First-principles data

Calculations on BIBO (BiB$_{3}$O$_{6}$) (-0.8% uniaxial strain along [001]) with DFT (PBEsol) yield a mean transverse strain of -0.045 %.

With SCAN, we obtain for Pd4GeTi [P-6m2] (at 9 GPa) a calculated band gap of 0.00 eV.

In the lab, unstrained Zn (hcp, P63/mmc) shows a highest zone-centre phonon of 4.57 THz (80 K, Γ3+ mode). With PET-OMat-S (machine-learned potential), we obtain for hcp Zn [#194] (-1% uniaxial strain along [0001]) (remark: doubtful: it relaxed to a cell whose proportions differ from the given one's by over 8%; without LO-TO splitting) a highest zone-center phonon of 174 cm-1.

With PET-OMat-S (machine-learned potential), we obtain for tetragonal CoNiCu$_{2}$ [#99] a volume of 11.3 Å³/atom.

With MACE-MPA-0 (machine-learned potential), we obtain for trigonal In$_{3}$Al$_{3}$B$_{2}$N$_{8}$ [#156] a formation energy of -0.40 eV/atom.

In the lab, SnO (P4/nmm) shows a bulk modulus of 35 GPa (powder, energy-dispersive X-ray diffraction under pressure). With r2SCAN+rVV10, we obtain for SnO [P4/nmm] (on the lattice of PbO) a bulk modulus of 19 GPa.

With DFT (PBE), we obtain for tetragonal ordered In$_{0.625}$Ga$_{0.375}$N [#81] a lattice constant a of 4.872 Å, a lattice constant c of 9.659 Å, a density of 6.484 g/cm³, a mean distance to the nearest neighbour of 2.045 Å, a shortest distance from In to its first shell of neighbours of 2.164 Å and a longest distance from In to its first shell of neighbours of 2.188 Å.

Measurements on unstrained PbF2 (fluorite, Fm-3m) find an electronic permittivity of 2.9 (approximate value) and a refractive index of 1.755 (single crystal, at 700 nm). Calculations on β-PbF$_{2}$ (+3% biaxial strain in the (111) plane, other dimensions held) with DFT (PBEsol) yield a lowest optical phonon at the zone centre (negative if imaginary) of 58.86 cm⁻¹, a mean electronic relative permittivity of 3.337, a long-wavelength refractive index (mean over directions) of 1.827 and a birefringence (extraordinary less ordinary index) of 0.007.

With r2SCAN meta-GGA, we obtain for orthorhombic ZrNbW$_{2}$N$_{4}$ [#25] (-1.5% biaxial strain in the (001) plane, other dimensions held) a mean distance to the nearest neighbour of 2.159 Å, a shortest distance from N to its first shell of neighbours of 2.122 Å and a longest distance from N to its first shell of neighbours of 2.260 Å.

Calculations on rhombohedral ScIn$_{2}$GaO$_{6}$ [#146] (+2.4% biaxial strain in the (0001) plane, other dimensions held) with DFT (PBE) yield a calculated band gap of 1.93 eV.

With DFT (PBE), we obtain for trigonal SnSbCl [#156] a formation energy of -0.18 eV/atom.

With DFT (PBEsol), we obtain for ZrTiVN3 [P3m1] (-1% biaxial strain in the (11-20) plane) a lattice constant a of 3.021 Å, a lattice constant c of 7.303 Å, a density of 6.619 g/cm³, a mean distance to the nearest neighbour of 2.095 Å, a shortest distance from Ti to its first shell of neighbours of 2.079 Å and a longest distance from Ti to its first shell of neighbours of 2.130 Å.

Calculations on tetragonal TiWRuCu [#99] with DFT (PBEsol) yield a density of states within about 0.2 eV of the Fermi level of 0.471 states/eV per atom and a mean Fermi velocity of 3.712 10⁵ m/s.

When InAs (P63mc) is measured, the highest zone-centre phonon is 217.2 cm⁻¹ (nanostructure, 78 K, Raman scattering). With GFN1-xTB (tight binding), we obtain for wurtzite InAs [P63mc] (+2% uniaxial strain along [1-100]) (remark: without LO-TO splitting) a highest zone-center phonon of 230 cm-1.

With BLYP, we obtain for CoPt2NiAl4 [Amm2] (+4.5% biaxial strain in the (001) plane) a calculated band gap of 0.00 eV.

With DFT (PBE), we obtain for rhombohedral Sm$_{2}$YCdZn$_{4}$ [#166] (-2% uniaxial strain along [0001]) a density of states within about 0.2 eV of the Fermi level of 1.827 states/eV per atom, a spin polarisation near the Fermi level of 69.66 % and a largest spin moment on one atom of 5.575 μB.